[r²SCAN+D3(BJ)-ATM] vanadium digermanide [I4/mmm]: near-Fermi-level density of states (DOS, window half-width ≈ 0.2 eV) = 0.402 states/eV per atom, mean carrier speed at the Fermi energy = 5.231 10⁵ m/s
[DFT (r2SCAN)] IrAl5 [Pmmm], +2.4% biaxial strain in the (010) plane: near-Fermi-level density of states (DOS, window half-width ≈ 0.2 eV) = 0.335 states/eV per atom, energy relative to the unstrained structure = 10.96 meV/atom, average of the two in-plane principal stresses (tension taken as positive) = 4.713 GPa
[hybrid DFT (HSE06)] Ir2In3 [P-3m1]: near-Fermi-level density of states (DOS, window half-width ≈ 0.2 eV) = 0.487 states/eV per atom, Hill shear modulus = 57.06 GPa, VRH Young's modulus = 152.1 GPa, elastic stiffness c11 = 225.1 GPa, elastic stiffness c12 = 119.2 GPa, elastic stiffness c13 = 99.19 GPa
[DFT (r2SCAN)] Si₂GeSn [P3m1], -3% (101̄0) biaxial strain: near-Fermi-level density of states (DOS, window half-width ≈ 0.2 eV) = 0.107 states/eV per atom, energy relative to the unstrained structure = 23.25 meV/atom, average of the two in-plane principal stresses (tension taken as positive) = -5.278 GPa
[rSCAN] Ta2Nb2VN5 [P3m1]: near-Fermi-level density of states (DOS, window half-width ≈ 0.2 eV) = 0.067 states/eV per atom
[DFT (r2SCAN)] Cu2GeS2Se [Imm2]: near-Fermi-level density of states (DOS, window half-width ≈ 0.2 eV) = 0.039 states/eV per atom
[SCAN] NbIr [P4/mmm], -1.5% uniaxial strain along [100], other dimensions held: near-Fermi-level density of states (DOS, window half-width ≈ 0.2 eV) = 0.762 states/eV per atom, mean carrier speed at the Fermi energy = 6.461 10⁵ m/s
[hybrid DFT (HSE06)] Zr₃AuN [Pm3̄m]: near-Fermi-level density of states (DOS, window half-width ≈ 0.2 eV) = 0.409 states/eV per atom
[r²SCAN+rVV10] ScCoNiB₂ [I4̄m2]: near-Fermi-level density of states (DOS, window half-width ≈ 0.2 eV) = 0.363 states/eV per atom, direction-averaged Drude plasma frequency = 5.300 eV, intraband plasma frequency ωp (E ∥ ab) = 4.560 eV, c-axis Drude plasma frequency = 6.534 eV, ρ × λ (directional average) = 10.05 10⁻¹⁶ Ω m², ρ0λ within the basal plane = 13.16 10⁻¹⁶ Ω m²
[LDA (VWN)] Y₂LiSi₂ [P4/mbm]: near-Fermi-level density of states (DOS, window half-width ≈ 0.2 eV) = 0.579 states/eV per atom
[AM05] TaZr2MoP4 [Pmm2]: near-Fermi-level density of states (DOS, window half-width ≈ 0.2 eV) = 0.665 states/eV per atom
[DFT (PBEsol)] TiCu2Al [Fm-3m], -0.8% biaxial strain in the (001) plane: near-Fermi-level density of states (DOS, window half-width ≈ 0.2 eV) = 0.420 states/eV per atom, mean carrier speed at the Fermi energy = 4.976 10⁵ m/s, energy relative to the unstrained structure = 0.495 meV/atom, average of the two in-plane principal stresses (tension taken as positive) = -0.903 GPa
[DFT (PBEsol)] Ta₄GaInC₂ [P6̄m2], at the lattice parameters of Ta₄GaAlC₂: near-Fermi-level density of states (DOS, window half-width ≈ 0.2 eV) = 0.377 states/eV per atom
[r²SCAN+SOC] Sr2Zn [I4/mmm] (remark: doubtful): near-Fermi-level density of states (DOS, window half-width ≈ 0.2 eV) = 0.839 states/eV per atom, mean carrier speed at the Fermi energy = 4.122 10⁵ m/s
[DFT (r2SCAN)] WIrO4 [Cmmm]: near-Fermi-level density of states (DOS, window half-width ≈ 0.2 eV) = 0.230 states/eV per atom
[hybrid DFT (HSE06)] vanadium sesquisulfide [R3̄c]: near-Fermi-level density of states (DOS, window half-width ≈ 0.2 eV) = 0.215 states/eV per atom
[hybrid DFT (HSE06)] Nb₂Ta₃ [C2/m], at the lattice parameters of Nb₂Mo₃: near-Fermi-level density of states (DOS, window half-width ≈ 0.2 eV) = 0.992 states/eV per atom
[LDA (VWN)] SrIrZn2 [R3m]: near-Fermi-level density of states (DOS, window half-width ≈ 0.2 eV) = 0.487 states/eV per atom, mean carrier speed at the Fermi energy = 4.316 10⁵ m/s
[AM05] Re3Si4 [I4/mmm], at 8 GPa: near-Fermi-level density of states (DOS, window half-width ≈ 0.2 eV) = 0.381 states/eV per atom
[WC] L10 FePt [P4/mmm]: near-Fermi-level density of states (DOS, window half-width ≈ 0.2 eV) = 0.674 states/eV per atom, mean carrier speed at the Fermi energy = 4.838 10⁵ m/s, DOS spin polarization near EF = -39.69 %, maximum site-projected spin moment = 2.943 μB [experiment: ordered moment = 2.8 μB (for Fe, by neutron diffraction, on a bulk sample)]
[DFT (r2SCAN)] Zr₂Ti₂CoIrSi₄ [C222]: near-Fermi-level density of states (DOS, window half-width ≈ 0.2 eV) = 0.551 states/eV per atom, DOS spin polarization near EF = 12.91 %, maximum site-projected spin moment = 1.291 μB
[HISS] Cu₅ZnAl₂ [Cmmm]: near-Fermi-level density of states (DOS, window half-width ≈ 0.2 eV) = 0.170 states/eV per atom
[MS-PBEl] Zr₃RhGa₃Ge₂ [P6̄2m]: near-Fermi-level density of states (DOS, window half-width ≈ 0.2 eV) = 0.724 states/eV per atom
[DFT (r2SCAN)] Au3Cu [Pm-3m], +1% biaxial strain in the (110) plane (remark: doubtful: the k-mesh, or the interpolation on it, may be too coarse): near-Fermi-level density of states (DOS, window half-width ≈ 0.2 eV) = 0.314 states/eV per atom, mean carrier speed at the Fermi energy = 9.074 10⁵ m/s